compound & space group & system & theory & remark & result & experiment \\
\hline
Ga3AlN4 & P3m1 & (11-20) surface, 4.7 Å film & rev-vdW-DF2 & doubtful: it includes the strain energy of another functional's geometry & surface energy 2.16 J/m2 & - \\
CaC2-type yttrium dicarbide (100) surface & - & 5.4 Å thick film & DFT (LDA) & - & density of states within about 0.2 eV of the Fermi level 0.360 states/eV per atom & - \\
Si3Ge & P-4m2 & - & MACE-MPA-0 (machine-learned potential) & - & bulk modulus 80 GPa & - \\
indium monotelluride & - & neutral Te-site vacancy in a sheet, supercell of 36 atoms & DFT (PBEsol) & - & electron affinity 4.58 eV & - \\
AlGaO$_{3}$ & R$\bar{3}$ & - & DFT (PBE) & - & lattice constant a 4.929 Å; lattice constant c 13.40 Å; density 5.114 g/cm³; mean distance to the nearest neighbour 1.899 Å; shortest distance between two atoms 1.890 Å & - \\
Co$_{4}$NbTi & F$\bar{4}$3m & - & DFT (r2SCAN) & - & density of states within about 0.4 eV of the Fermi level 1.345 states/eV per atom & - \\
TaWSi4 & P-1 & - & LAK & - & density of states within about 0.4 eV of the Fermi level 0.215 states/eV per atom & - \\
alpha-iron (110) surface & - & 5.9 Å thick film & DFT (r2SCAN) & - & net moment 2.82 μB/atom & - \\
bismuth oxytelluride (100) surface & I4/mmm & 7.9 Å thick film & DFT (LDA) & - & electron affinity 3.95 eV & - \\
AlGaMgO$_{4}$ & Imma & neutral Ga-site vacancy, 28-atom cell, chemical potentials of the pure elements & DFT (PBE) & - & defect formation energy 8.69 eV & - \\
fcc copper & - & substitutional Zn dopant, substituted fraction x = 1/27 & DFT (LDA) & doubtful: it includes the strain energy of another functional's geometry & substitution energy -0.48 eV & - \\
Ta2TiC3 & Immm & - & DFT (PBEsol) & - & density of states within about 0.4 eV of the Fermi level 0.300 states/eV per atom; Drude plasma energy (mean over directions) 6.659 eV; resistivity times mean free path, ρλ (mean over directions) 8.696 10⁻¹⁶ Ω m²; energy of mixing from TaC and TiC in the Fm-3m structure -56.12 meV/atom & - \\
SnHfSi$_{2}$O$_{8}$ & I$\bar{4}$m2 & neutral Sn-site vacancy, supercell of 48 atoms & revPBE & - & net spin moment of the cell 4 μB; largest spin moment on one atom 0.360 μB & - \\
BiSb$_{3}$Se$_{3}$Te$_{3}$ & P1 & Pb on the Sb site (next to 2 Se and 4 Te), substituted fraction x = 1/9 & PBE+D3(BJ) & - & lattice constant a 4.201 Å; lattice constant b 7.203 Å; lattice constant c 10.06 Å; mean distance from the doped site to its 6 nearest neighbours 3.138 Å; change in volume per atom -0.341 % & - \\
W3MoO12 & P4 & Ta substituting for W (site 3 of 3), 1 in 6 & DFT (PBE) & doubtful: the moment doesn't fit the electron count, so bands are partly filled on this k-mesh & net spin moment of the cell 0.527 μB; largest spin moment on one atom 0.051 μB & - \\
aluminum selenide & Cc & I on the Se site (site 1 of 3), substituted fraction x = 1/18 & PET-OMat-S+D3(BJ) (machine-learned potential) & - & substitution energy 0.54 eV & - \\
In$_{3}$YN$_{4}$ & Pm$\bar{3}$m & - & revPBE & - & density of states within about 0.4 eV of the Fermi level 0.039 states/eV per atom & - \\
Bi$_{2}$Sb$_{2}$SeTe$_{5}$ (010) surface & Cm & 4.3 Å thick film & PET-OMAD-S (machine-learned potential) & - & surface energy 0.27 J/m2 & - \\
W3Mo & Cmmm & (010) surface, 8.9 Å film & DFT (LDA) & - & density of states within about 0.2 eV of the Fermi level 0.721 states/eV per atom & - \\
NiCoSi$_{2}$ & Pmc2$_{1}$ & Sn on the Si site (next to 4 Co, 2 Ni and 2 Si), substituted fraction x = 1/16 & MACE-MPA-0 (machine-learned potential) & - & substitution energy 1.62 eV & - \\
CeO2 & I41/amd & - & hybrid DFT (HSE06) & - & calculated smallest direct gap 3.546 eV & CeO2 (cubic fluorite, Fm-3m): smallest direct gap 3.27 eV (powder, UV-vis absorption) \\
SC16 gallium arsenide & - & Si on the As site, substituted fraction x = 1/16 & PBE+D3 & - & calculated gap between filled and empty levels 0.000 eV & - \\
Zn$_{2}$SeTe & P3m1 & - & HSE06@PBE & - & calculated band gap 1.36 eV & ZnSe0.5Te0.5 (alloy, F-43m): band gap 2.3 eV \\
NiPd (10$\bar{1}$1) surface & R$\bar{3}$m & 4.6 Å thick film & MACE-MPA-0 (machine-learned potential) & - & surface energy 1.54 J/m2 & - \\
rutile tin dioxide & P4$_{2}$/mnm & neutral Sn-site vacancy, supercell of 24 atoms & DFT (PBEsol) & - & net spin moment of the cell 3.99 μB; largest spin moment on one atom 0.563 μB & - \\
YSc3AlN5 & Imm2 & C substituting for N (site 2 of 5), 10% C & DFT (PBEsol) & - & lattice constant a 3.179 Å; lattice constant b 4.518 Å; lattice constant c 15.96 Å; mean distance from the doped site to its 6 nearest neighbours 2.295 Å; change in volume per atom 0.851 % & - \\
ZnCdNBr (11$\bar{2}$0) surface & R3m & 3.5 Å thick film & DFT (PBE) & - & mean distance to the nearest neighbour 2.182 Å; distance between the film's outermost nuclei 2.438 Å; shortest distance between two atoms 1.914 Å & - \\
fcc silver & - & substitutional Sn dopant, substituted fraction x = 1/27 & MACE-MPA-0 (machine-learned potential) & - & substitution energy -0.12 eV & - \\
MnAs & Pnma & (001) surface, 6.0 Å film & DFT (PBEsol) & - & net moment 1.18 μB/atom & - \\
AlGaInAs$_{3}$ (010) surface & Cm & 8.2 Å thick film & DFT (PBEsol) & - & ionization energy 5.11 eV & - \\
tantalum diarsenide & C2/m & - & DFT (PBEsol) & - & lattice constant a 9.345 Å; lattice constant b 3.373 Å; lattice constant c 7.753 Å; β of the conventional cell 119.7 ° & a = 9.343, b = 3.386, c = 7.762 Å (monoclinic C2/m, X-ray powder diffraction, on the paper's own axes) \\
SiSn & R$\bar{3}$m & - & WC & doubtful & density of states within about 0.4 eV of the Fermi level 0.250 states/eV per atom & - \\